First-principles data

Sc4CoCu3 (P4/mmm) | MACE-MPA-0 (machine-learned potential) | formation energy per atom: -0.3 eV/atom
triclinic Cd5S2Se2Te (P1), Cm configuration, 47% heteroatomic pairs | PBEsol | mean density of states in a window of roughly ±0.4 eV centred on EF: 0.177 states/eV per atom | relative energy vs. C2/m ordering: 0.319 meV per atom
orthorhombic Cl2SSnZn (Cmcm), uniaxially strained by -1.6% along [001] | HSE06 | calculated direct gap Eg,dir: 3.338 eV
trigonal cobalt germanide (CoGe4) (P3121) | r2SCAN+rVV10 | calculated bandgap energy: 0.0 eV
P2-CoNaO2 | PBEsol | Hill-averaged shear modulus GH: 85.46 GPa | E_VRH: 216.0 GPa | elastic stiffness coefficient c11: 322.1 GPa | elastic stiffness coefficient c12: 100.9 GPa | elastic stiffness coefficient c13: 75.87 GPa
hexagonal magnesium sulfide (MgS) (P63mc), input structure in space group P63mc | r2SCAN | formation energy per atom: -1.7 eV/atom [experiment: MgS (Fm-3m): formation enthalpy = -345.8 kJ/mol, or -1.792 eV/atom (298 K)]
hexagonal tantalum tungsten molybdenum nitride (TaW4MoN6) (P-6m2) | PET-MAD-S 1.6 (machine-learned potential) | volume per atom: 10 A^3/atom
orthorhombic intermetallic Ta3W3Mo2 (Immm) | HSE06 | calculated bandgap energy: 0.0 eV
monoclinic intermetallic Pd6Mn5Fe (C2/m) | MACE-MPA-0 (machine-learned potential) (remark: not the ground state; without LO-TO splitting) | top zone-centre optical mode: 214 cm-1
tetragonal Ca2GeSiSr2 (P-4m2) | HSE12s (remark: doubtful) | electron band mass: 0.46 mₑ
hexagonal intermetallic Ag12Al5Ga (P-62m) | HSE06 | volume per atom: 17 A^3/atom
orthorhombic radium strontium palladium oxide (RaSr2PdO5) (Immm), [010] axis strained by +1.6%, remaining dimensions unchanged | PBEsol | calculated bandgap energy: 0.0 eV
tetragonal intermetallic Cr2Co8In5Ga (I4/mmm) | SevenNet-0 (machine-learned potential) (remark: doubtful: it relaxed to a cell whose proportions differ from the given one's by over 8%) | lowest q = 0 optical phonon frequency ν_opt (minus sign if imaginary): -30.19 cm-1
monoclinic intermetallic Cu9Zn2 (C2/m) | vdW-DF3-opt2 (remark: doubtful: it includes the strain energy of another functional's geometry) | formation energy per atom: 0.0 eV/atom
Y3Ru2Pb (P4/mmm) | HSE06 (remark: without LO-TO splitting) | top zone-centre optical mode: 218 cm-1
SiBr4 (I-43m), at 1 GPa | HSE06+D3 (remark: doubtful: two programs disagree under rev-vdW-DF2) | volumetric change: -17.07 %
TaNbC2 (P-6m2), at 5 GPa | HSE06 | volume per atom: 11 A^3/atom
triclinic AlGaSSe2 (P1) | HSE06 | volume per atom: 28 A^3/atom
WTi2Si3 (Amm2) | r2SCAN | volume per atom: 14 A^3/atom
trigonal Be4Hg2SeTe5 (P3m1) | WC (remark: doubtful: the gap is so narrow that the bands may be crossed or inverted) | calculated direct gap Eg,dir: 0.078 eV
triclinic CsGeS5Ta (P-1), +2.4% isotropic strain within the (001) plane | r2SCAN (remark: doubtful) | electron band mass: 0.57 mₑ
NbRh2Zn (I4/mmm) | PBEsol+DMFT | calculated bandgap energy: 0.0 eV
PdGeTe4 (P2/m) | HSE06+D3(BJ) | mean density of states in a window of roughly ±0.2 eV centred on EF: 0.384 states/eV per atom
monoclinic calcium magnesium molybdenum oxide (Ca3MgMo4O16) (C2), [001]–[010] shear strain: +4.5% | HSEsol | calculated bandgap energy: 4.2 eV
tetragonal strontium tin oxide (Sr2SnO4) (P42/ncm) | HSE06 | calculated bandgap energy: 4.6 eV [experiment: Sr2SnO4 (Cmce): optical gap = 4.6 eV (roughly, at an unstated temperature, by optical absorption)]
tetragonal intermetallic Ti3Co4Al (P4/mmm) | MS0 | formation energy per atom: -0.7 eV/atom
RbKCuP (P21/m) | PBEsol | volume per atom: 27 A^3/atom
Sr4Ag3Sn (Pmm2), +2% biaxial strain in the (001) plane | PBEsol | mean density of states in a window of roughly ±0.2 eV centred on EF: 0.703 states/eV per atom | direction-averaged in-plane stress σip (positive for tension): 0.999 GPa
Mg6SnO8 (Fm-3m), +0.75% biaxial strain in the (001) plane | r2SCAN | volume per atom: 10 A^3/atom
LaAlF6 (Fm-3m), -2% uniaxial strain along [110] | PBEsol (remark: doubtful) | directionally averaged hole effective mass (harmonic mean): 5.597 mₑ
Lu2Os2O7 (Fd-3m) | MVS | mean density of states in a window of roughly ±0.4 eV centred on EF: 0.144 states/eV per atom | DOS spin polarization near EF: -88.98 % | largest on-site spin moment: 1.660 μB
hexagonal erbium phosphide (ErP) (P63/mmc) | PBEsol | mean density of states in a window of roughly ±0.2 eV centred on EF: 3.468 states/eV per atom | mean Fermi speed: 0.566 10⁵ m/s | DOS spin polarization near EF: -92.57 %